We ran PBE+D3 on CsKH$_2$F$_4$ [I422, No. 97] (remark: doubtful: the cell is unstable against strain in DFT) and found that its shear modulus (Hill average) is 9.02 GPa, its Young's modulus (Hill average) is 24.39 GPa, its Poisson's ratio (Hill average) is 0.352, its longitudinal speed of sound in a polycrystal is 3.555 km/s, its transverse speed of sound in a polycrystal is 1.698 km/s and its elastic Debye temperature is 222.9 K.

When MgYRu(010) surface [Cmcm, No. 63] (thickness t = 9.1 Å) is calculated with PBE (remark: doubtful: it includes the strain energy of another functional's geometry), the surface energy is 1.30 J/m2.

When a Nb atom occupying a Sn lattice site in SnSiO$_4$ [P-42$_1$m, No. 113] (sublattice concentration 1/4) is calculated with PBE, the net spin moment of the cell is 1 μB and the largest spin moment on one atom is 0.723 μB.

When BAlP$_2$(11-20) surface [R3m, No. 160] (thickness t = 8.8 Å) is calculated with HSE06, the computed band gap is 1.18 eV.

When GaSb [P3m1, No. 156] is calculated with PBE, the computed gap between filled and empty levels is 0.049 eV.

We ran optB88-vdW on Bi$_3$SbS$_2$Se$_4$ [Cm, No. 8] (remark: doubtful: it includes the strain energy of another functional's geometry) and found that its formation energy is -0.39 eV/atom.

We ran mBJ on a neutral N interstitial in wurtzite AlN [P6$_3$mc, No. 186] (supercell size: 36 atoms) and found that its net spin moment of the cell is 1 μB and its largest spin moment on one atom is 0.482 μB.

We ran PBE on Cs$_6$O$_2$ICl(11-20) surface [P-6m2, No. 187] (thickness t = 16.2 Å) and found that its electron affinity is 1.13 eV.

When Hf$_3$TiSi$_2$Ge$_2$ [Fmmm, No. 69] is calculated with PET-OMat-S (machine-learned potential), the volume is 17.7 Å³/atom.

When a S atom occupying a N lattice site (next to 6 Zr) in Zr$_2$NbN$_3$ [P-3m1, No. 164] (sublattice concentration 1/12) is calculated with PBE, the substitution energy is 2.37 eV.

When a 2D form of NbO$_2$ [P6$_3$/mmc, No. 194] (3 ML) is calculated with PBE+D3(BJ), the mean distance to the nearest neighbour is 2.076 Å, the height between the outermost atoms is 11.92 Å and the mean spacing of the layers is 4.784 Å.

We ran PBE on Mg$_4$CdSe$_5$(11-20) surface [R3m, No. 160] (thickness t = 8.5 Å) and found that its computed band gap is 2.27 eV.

When a neutral vacant As site in GaAs [I-4m2, No. 119] (biaxial ε$_∥$ = -3% on (001), 32 atoms/cell) is calculated with r²SCAN, the computed widest gap near the Fermi level is 0.658 eV and the computed gap between filled and empty levels is 0.000 eV. Experiment gives undoped GaAs (F-43m) a band gap of 1.4 eV (300 K).

When TaTi$_2$NbO$_8$ [Pmmm, No. 47] is calculated with r²SCAN, the computed band gap is 0.00 eV.

We ran LDA on a Pb atom occupying an Al lattice site in α-NaAlO$_2$ (at a (0001) biaxial strain of +1.2% (ordered structure's axes), site fraction 1/7) and found that its net spin moment of the cell is 0.926 μB and its largest spin moment on one atom is 0.438 μB.

When CdHgS$_2$(11-20) surface [P3m1, No. 156] (thickness t = 8.3 Å) is calculated with PBEsol, the mean distance to the nearest neighbour is 2.476 Å, the distance between the film's outermost nuclei is 6.574 Å and the shortest distance between two atoms is 2.438 Å.

When a B atom occupying a C lattice site (site 3 of 3) in Hf$_3$ZrC$_3$N [R3m, No. 160] (sublattice concentration 1/12) is calculated with SevenNet-0 (machine-learned potential), the substitution energy is 1.14 eV.

When ferroelectric LiTaO$_3$(11-20) surface (thickness t = 10.3 Å) is calculated with PBE, the ionization energy is 6.80 eV.

When the (110) surface of NiCuO4 [Imma] (4.0 Å film) is calculated with r²SCAN, the net magnetic moment is 0.17 μB/atom.

We ran PBE on Cu2NF [P-4m2] and found that its lattice constant a is 2.939 Å and its lattice constant c is 5.596 Å.

We ran WC on Ga$_6$PN$_5$ [P31m, No. 157] (remark: doubtful: it includes the strain energy of another functional's geometry) and found that its energy of mixing from GaP and GaN in the P3m1 structure is 100.5 meV/atom.

We ran PBEsol on a neutral vacant Zr site in Y$_2$Zr$_2$O$_7$ pyrochlore (supercell size: 44 atoms) and found that its net spin moment of the cell is 4 μB and its largest spin moment on one atom is 0.487 μB.

When a neutral vacant As site in wurtzite AlAs (supercell size: 36 atoms) is calculated with PBE, the computed widest gap near the Fermi level is 0.744 eV and the computed gap between filled and empty levels is 0.000 eV. In the lab, undoped AlAs (F-43m) shows a band gap of 2.16 eV.

We ran r²SCAN+D3(BJ)-ATM on MgZn$_2$Si$_3$N$_6$ [P31m, No. 157] and found that its static dielectric constant is 9.3.